Simulation summary

A 2D sheet of WMoS3Se (Pm) (layer number N = 1) was studied in HSE06@PBE (remark: doubtful), where its electron affinity equals 3.68 eV.

Within DFT-LDA, the (0001) surface of AgCu3O2 (R-3m) (9.4 Å film) is found to have an electron affinity of 5.04 eV.

Within GGA-PBE, wurtzite CdTe(10-10) surface (d_slab = 4.0 Å) is found to have an electron affinity of 3.23 eV. In the lab, CdTe (cubic, F-43m) shows an electron affinity of 4.28 eV.

B4 ZnO(11-20) surface (d_slab = 8.2 Å) was studied in GGA-PBE, where its electron affinity equals 4.78 eV. When the (11-20) surface of ZnO (P63mc) is measured, the electron affinity is 4.38 eV ((11-20) face).

Within HSE06@PBE, Na3SbS4(001) surface (I-43m) (d_slab = 17.8 Å) is found to have an electron affinity of 3.79 eV.

Within PW91, the (100) surface of In2AlP3 (I-4m2) (8.1 Å film) is found to have an electron affinity of 3.95 eV.

A 2D sheet of Zn2GeP2Cl2 (C2) (layer number N = 1) was studied in revPBE+D3(BJ) (remark: doubtful), where its electron affinity equals 3.67 eV.

Within DFT-LDA, a 2D sheet of Janus PtSSe (N = 2 layers) (remark: doubtful) is found to have an electron affinity of 5.57 eV.

BiPO4(001) surface (Cmcm) (d_slab = 7.2 Å) was studied in HSE06@PBE, where its electron affinity equals 2.64 eV.

Within GGA-PBE, the (110) surface of orthorhombic tridymite (SiO2) (C2221) (13.1 Å film) is found to have an electron affinity of 4.96 eV. In the lab, SiO2 (amorphous) shows an electron affinity of 0.9 eV (300 K, approximate).

Within optB88-vdW, the (100) surface of HfO2 (P42/nmc) (8.9 Å film) is found to have an electron affinity of 2.25 eV. Measurements on HfO2 (phase not stated) find an electron affinity of 2.7 eV.

InI(001) surface (Cmcm) (d_slab = 11.7 Å) was studied in GGA-PBE, where its electron affinity equals 3.50 eV.

ZrSiO4(100) surface (I-4m2) (d_slab = 3.7 Å) was studied in GGA-PBE, where its electron affinity equals 3.78 eV.

The (100) surface of Pb5S4Se (C2/m) (18.5 Å film) was studied in GGA-PBE, where its electron affinity equals 3.88 eV.

A sheet of Sc4Sb4Se8TeS3 was studied in DFT-LDA (remark: doubtful), where its electron affinity equals 3.90 eV.

Within DFT-LDA, wurtzite MgTe(11-20) surface (d_slab = 6.8 Å) is found to have an electron affinity of 3.18 eV.

Within HSE06@PBE, 4H-SiC(10-10) surface (5.3 Å film with H-terminated surfaces) is found to have an electron affinity of 1.52 eV.

Within GGA-PBEsol, In3PAs2(110) surface (C2221) (d_slab = 5.7 Å) is found to have an electron affinity of 3.56 eV.

Within GGA-PBEsol, the (001) surface of HfTiO4 (P2/c) (5.0 Å film) is found to have an electron affinity of 3.17 eV.

The (11-20) surface of CdHgS2 (P3m1) (8.4 Å film) was studied in GGA-PBE, where its electron affinity equals 4.60 eV.

Within GGA-PBE, phenacite-type Ge3N4(0001) surface (d_slab = 4.7 Å) is found to have an electron affinity of 5.70 eV.

Within GGA-PBEsol, BaNCSCl(010) surface (P21/m) (d_slab = 6.9 Å) is found to have an electron affinity of 1.64 eV.

The (010) surface of MgZn2Se3 (Imm2) (12.2 Å film) was studied in TPSS, where its electron affinity equals 3.87 eV.

Within BLYP, ZnSnAsSb(11-20) surface (R3m) (d_slab = 10.6 Å) is found to have an electron affinity of 4.18 eV.